DFT results

Crystal & Space group & System & Theory & Result & experiment \\
\hline
LiVSiO$_5$ & C2 & - & r2SCAN+U & magnetization M 0.00 μB per atom & - \\
zirconium & Pm-3n & - & DFT-PBE & density 6.60 g/cm3; E$_{coh}$ 6.06 eV atom⁻¹; electronic density of states at the Fermi level N(E$_F$) 2.07 per eV per atom & Zr (P63/mmc): cohesive energy 6.34 eV per atom; Zr (hcp, P63/mmc): density 6.51 g/cm³ (293 K) \\
ordered Cs$_{0.75}$K$_{0.25}$Br & I-43m & - & DFT-r2SCAN & ΔE$_f$ -1.98 eV atom⁻¹ & - \\
TiWB$_3$ & Cmcm & - & DFT-PBE & rigidity modulus 232.1 GPa; Young's modulus 551 GPa & - \\
Ca3Al2N4 & C2/c & - & TASK & theoretical TASK lowest direct band gap minus fundamental band gap 0.00 eV & - \\
Ba3Ti2Tc2O11 & Cmm2 & - & r2SCAN+U & ΔE$_f$ -2.86 eV atom⁻¹ & - \\
NbPtGe & Pnma & - & DFT-PBE & bulk modulus B 192 GPa & - \\
NpRh$_2$Sn & Fm-3m & compare: elements & DFT (LDA) & LDA equilibrium volume 17.51 Å3/atom; energy of formation ΔE$_f$ (DFT-LDA) -0.182 eV atom⁻¹; largest magnetic moment on any atom from DFT-LDA 2.85 Bohr magnetons & - \\
ThMn$_2$Al$_2$ & I4/mmm & - & DFT-r2SCAN & site magnetic moment (max.) 3.72 Bohr magnetons; net magnetization 0.00 T; abs(P(E$_F$)) 0.0 %; FM stabilisation energy against the most favourable competing order -182 meV per magnetic atom & - \\
Ca2Ni3Ga & R-3m & - & DFT-r2SCAN & magnetization M 0.00 μB per atom & - \\
lithium calcium germanate & I-42m & - & HSEsol & theoretical bandgap 6.26 eV & - \\
B3AsO6 & Pnn2 & - & DFT-r2SCAN & ΔE$_f$ -2.10 eV atom⁻¹ & - \\
Cs$_2$CrI$_4$ & P2$_1$/m & - & DFT-PBE & ΔE$_f$ -0.99 eV atom⁻¹ & - \\
Na$_3$Fe$_4$Ge$_4$ & I-43m & - & a learned potential, on a structure that the potential relaxed and DFT didn't & mean atomic volume of the structure optimised with a machine-learned potential and not with DFT 18.31 Å3/atom; MLFF formation energy E$_{form}$ of the MLFF-optimised structure without DFT re-optimisation 0.010 eV atom⁻¹; MLP-predicted formation energy with respect to competing phases for a structure relaxed by the MLP only, without DFT 134 meV/atom & - \\
GdPtZn$_2$ & I4/mmm & - & DFT-r2SCAN & site magnetic moment (max.) 7.10 Bohr magnetons; net magnetization 0.00 T; abs(P(E$_F$)) 0.0 %; FM stabilisation energy against the most favourable competing order -20 meV per magnetic atom & - \\
Mn$_5$WO$_{12}$ & Cmmm & - & DFT-r2SCAN & mean atomic volume 9.9 Å3/atom & - \\
LiScBr$_4$ & P2/c & - & r2SCAN+rVV10 & mean atomic volume 26.3 Å3/atom & - \\
TiPdGe & Pnma & - & DFT-r2SCAN & density 8.12 g/cm3; ΔE vs. competing phases -77 meV/atom; E$_{coh}$ 4.96 eV atom⁻¹; electronic density of states at the Fermi level N(E$_F$) 0.11 per eV per atom & - \\
SrHfSiO$_5$ & C2/c & - & DFT-r2SCAN & ΔE$_f$ -3.46 eV atom⁻¹ & - \\
monoclinic hafnium oxide & P2$_1$/c & - & DFT-HSE06 & theoretical minimum direct band gap 5.76 eV & smallest direct gap 5.61 eV (monoclinic, powder, 300 K, diffuse reflectance) \\
Na5Ti3O8 & F222 & - & DFT-HSE06 & theoretical bandgap 0.70 eV & - \\
K$_7$Ni$_4$S$_2$Cl$_6$ & Cmmm & - & DFT-r2SCAN & mean atomic volume 22.3 Å3/atom & - \\
Na$_2$Zn$_2$Ni$_3$O$_9$ & C2/m & - & a learned potential, on a structure that the potential relaxed and DFT didn't & mean atomic volume of the structure optimised with a machine-learned potential and not with DFT 10.47 Å3/atom; MLFF formation energy E$_{form}$ of the MLFF-optimised structure without DFT re-optimisation -1.247 eV atom⁻¹; MLP-predicted formation energy with respect to competing phases for a structure relaxed by the MLP only, without DFT 94 meV/atom & - \\
Rb$_2$VCl$_6$ & I4/mmm & - & r2SCAN+U & theoretical bandgap 0.99 eV & - \\